Simulation summary

Compound; Symmetry; Case; Theory; Result; expt.
Mo2Si6W; C222; -; r²SCAN; lowest zone-center optical phonon frequency (negative if imaginary) 176.2 cm^-1; -
RuNiSi2; P21; -2% uniaxial strain along [001]; MACE-MPA-0 (machine-learned potential); lowest zone-center optical phonon frequency (negative if imaginary) 107.0 cm^-1; -
AgAuPd2; Fm-3m; -; PET-OMat-S (machine-learned potential); lowest zone-center optical phonon frequency (negative if imaginary) 114.8 cm^-1; -
AlB2-type yttrium diboride; P6/mmm; -; MACE-MPA-0 (machine-learned potential); lowest zone-center optical phonon frequency (negative if imaginary) 324.0 cm^-1; -
B6N5Sb; Cm; -; GFN1-xTB (tight binding); lowest zone-center optical phonon frequency (negative if imaginary) 123.4 cm^-1; -
ordered In0.75Ga0.25Se; I-42m; -; r²SCAN; lowest zone-center optical phonon frequency (negative if imaginary) -42.33 cm^-1; -
NaTl-type CdLi; Fd-3m; -; LDA; lowest zone-center optical phonon frequency (negative if imaginary) 132.0 cm^-1; -
NaPdGa6; P4/mmm; -; MACE-MPA-0 (machine-learned potential); lowest zone-center optical phonon frequency (negative if imaginary) 43.65 cm^-1; -
ordered Si0.5Ge0.5; P3m1; -; PET-OMAD-S (machine-learned potential); lowest zone-center optical phonon frequency (negative if imaginary) 66.08 cm^-1; -
BiSbSe2Te; R3m; -; MACE-MPA-0+D3(BJ) (machine-learned potential); lowest zone-center optical phonon frequency (negative if imaginary) 50.10 cm^-1; -
AgLiO; P6_3/mmc; -; MACE-MPA-0 (machine-learned potential); lowest zone-center optical phonon frequency (negative if imaginary) 48.92 cm^-1; -
lithium hydroxide; P4/nmm; +1% isotropic strain within the (001) plane; PBE+D3(BJ); "lowest zone-center optical phonon frequency (negative if imaginary) 289.3 cm^-1; mean electronic dielectric constant ε_∞ 2.372; n_avg (long-wavelength limit, mean over directions) 1.540; linear birefringence (e-ray index minus o-ray index) -0.040"; unstrained LiOH (P4/nmm): refractive index = 1.464 (at 589 nm)
MoTa; Cmmm; +1.5% isotropic strain within the (100) plane; EAM (force field); lowest zone-center optical phonon frequency (negative if imaginary) 112.8 cm^-1; -
Al6TaTi; P4/mmm; -; EAM (force field); lowest zone-center optical phonon frequency (negative if imaginary) 86.16 cm^-1; -
1T-HfS2; P-3m1; -; r2SCAN+rVV10; lowest zone-center optical phonon frequency (negative if imaginary) 158.8 cm^-1; -
AsGa4P2Sb; Cm; -; PET-OMat-S (machine-learned potential); lowest zone-center optical phonon frequency (negative if imaginary) 50.67 cm^-1; -
AgLaO2; R-3m; uniaxially strained by +2% along [0001]; LDA; lowest zone-center optical phonon frequency (negative if imaginary) 87.13 cm^-1; -
Al2BaHfO6; P4/mmm; -; MACE-MPA-0 (machine-learned potential); lowest zone-center optical phonon frequency (negative if imaginary) -181.2 cm^-1; -
BiLi2NbO6; R3; -; MACE-MPA-0 (machine-learned potential); lowest zone-center optical phonon frequency (negative if imaginary) 101.5 cm^-1; -
Ba2O6SnZr; P4/mmm; -; r²SCAN; lowest zone-center optical phonon frequency (negative if imaginary) 89.57 cm^-1; -
ordered Mo0.5W0.5S2; P-6m2; -2% isotropic strain within the (0001) plane; PET-MAD-S 1.6+D3(BJ) (machine-learned potential); lowest zone-center optical phonon frequency (negative if imaginary) 24.74 cm^-1; -
Ag2AlCo; R-3m; -; PET-OMat-S (machine-learned potential); lowest zone-center optical phonon frequency (negative if imaginary) 54.80 cm^-1; -
Cl3CuLi2; P-3m1; -; PBEsol; "lowest zone-center optical phonon frequency (negative if imaginary) 48.22 cm^-1; mean electronic dielectric constant ε_∞ 3.882"; -
BaMgS2; R-3m; -; PW91; lowest zone-center optical phonon frequency (negative if imaginary) 102.8 cm^-1; -